[r²SCAN] MgZnSiO4 (Imma), In substituting for Si, 1 in 8: lattice constant a = 5.700 Å, lattice constant b = 5.786 Å, lattice constant c = 8.491 Å, mean distance from the doped site to its 6 nearest neighbours = 2.155 Å, change in volume per atom = 2.190 %
[optB88-vdW] rhombohedral PtIr (R-3m), neutral Ir monovacancy (VIr), supercell size: 32 atoms, chemical potential limit: Ir-rich (remark: doubtful: it includes the strain energy of another functional's geometry): formation energy = 1.07 eV
[r2SCAN+rVV10] C (R-3m) (remark: without LO-TO splitting): highest zone-center phonon frequency = 1613 cm⁻¹ [observed: C (diamond, Fd-3m): highest zone-centre phonon 1332 cm⁻¹ (single crystal, Raman)]
[GFN1-xTB (tight binding)] monoclinic Si5C2Ge3 (Cm), Sn at the Ge position (SnGe) (site 2 of 3), 1 in every 9 substituted: density of states within about 0.4 eV of the Fermi level = 0.077 states/eV per atom
[r²SCAN] monoclinic Al4As3Sb (Cm): shortest distance between two atoms = 2.441 Å
[r²SCAN] luzonite Ga3AlAs4 (P-43m): volume = 22.9 Å³ per atom
[PBEsol+U] (0001) 1T-MnLi2O2 surface, film 15.7 angstroms in thickness: largest spin moment on one atom = 4.555 μB
[r2SCAN+rVV10] (11-20) trigonal VTiHfN3 surface (P3m1), film 9.2 angstroms in thickness (remark: doubtful): work function = 3.27 eV
[GGA-PBEsol] CoPtSi2 (Pmn21), neutral H interstitial, 32-atom cell: density of states within about 0.4 eV of the Fermi level = 0.242 states/eV per atom
[RPBE] trigonal TaSiC2 (P3m1), P at the C position (PC) (next to 3 Si and 1 Ta), 25% P-doped (remark: doubtful: the average over energy may be far from the value at the Fermi level itself, and can even change the other way): density of states within about 0.4 eV of the Fermi level = 0.299 states/eV per atom
[GGA-PBE] HgZnSeS (R3m): bulk modulus = 51 GPa
[GGA-PBE] NiAu (R-3m), (10-10) surface, 6.5 Å film: computed band gap = 0.00 eV
[PET-OMat-S (machine-learned potential)] (11-20) wurtzite BN surface, film 6.4 angstroms in thickness: surface energy = 2.30 J/m²
[SevenNet-l3i5 (machine-learned potential)] tetragonal CoFeTi2 (P4/mmm): elastic constant C44 = 34.26 GPa, Poisson's ratio (Hill average) = 0.390
[HSE] ilmenite NaSbO3 (R-3): computed band gap = 4.65 eV [observed: band gap 3.6 eV (ilmenite)]
[SCAN] (001) scheelite-type ZrGeO4 surface, film 10.5 angstroms in thickness: ionization potential = 7.91 eV
[GGA-PBEsol] Ca3SiO (Pm-3m): volume = 20.3 Å³ per atom [observed: Ca3SiO (Pnma): volume 20.98 Å³/atom (diffraction)]
[GGA-PBE] Heusler Co2MnGe, neutral Ge antisite on the Co site (GeCo), cell size N_atoms = 32: density of states within about 0.4 eV of the Fermi level = 0.409 states/eV per atom, spin polarisation near the Fermi level = 43.94 %, net spin moment of the cell = 40.91 μB, largest spin moment on one atom = 3.133 μB
[rev-vdW-DF2] 1T-FeCl2 (P-3m1), sheet, 4 layers: work function = 5.69 eV
[r²SCAN] rhombohedral Al2PSb (R3m), neutral Al monovacancy (VAl) (next to 1 P and 3 Sb), cell size N_atoms = 28 (remark: doubtful): net spin moment of the cell = 0.500 μB, largest spin moment on one atom = 0.039 μB
[PET-OMat-S+D3(BJ) (machine-learned potential)] Cu3TaTe3Se (R3m): formation energy = -0.23 eV per atom
[GGA-PBE] TaMo2 (Fmmm): formation energy = -0.09 eV per atom
[GGA-PBE] (010) orthorhombic ZnPd2 surface (Pnma), film 8.4 angstroms in thickness: surface energy = 1.31 J/m²
[optB86b-vdW] Sn2GeSi (R3m), (11-20) surface, 8.6 Å film, hydrogen-capped: electron affinity = 3.70 eV
[GGA-PBEsol] cubic Fe4LaP12 (Im-3), neutral Fe monovacancy (VFe), cell size N_atoms = 34: mean outward shift of the defect site's first shell of neighbours = 0.014 Å, largest shift of a host atom = 0.027 Å
[GGA-PBEsol] orthorhombic Nb2KRbO6 (Amm2), N at the O position (NO) (site 4 of 4), 8.33% N-doped: net spin moment of the cell = 1 μB, largest spin moment on one atom = 0.517 μB
[rev-vdW-DF2] CdCl2-type CoCl2, 2D sheet, 1-layer: ionization potential = 6.38 eV
[GGA-PBEsol] (110) tetragonal SnPbTe2 surface (P4/mmm), film 12.7 angstroms in thickness: computed smallest direct gap = 0.535 eV
[LDA] (11-20) rhombohedral KBrF6 surface (R-3), film 7.6 angstroms in thickness: computed smallest direct gap = 3.883 eV
[GGA-PBE] (001) cubic TlCl surface (Fm-3m), film 13.1 angstroms in thickness: surface energy = 0.06 J/m²
[rev-vdW-DF2] H2FeO2 (P-3m1), sheet, 1 layer: height between the outermost atoms = 4.171 Å, lattice constant a = 3.111 Å
[GGA-PBE] MgZn3O4 (Amm2), (010) surface, 7.9 Å film: ionization potential = 5.85 eV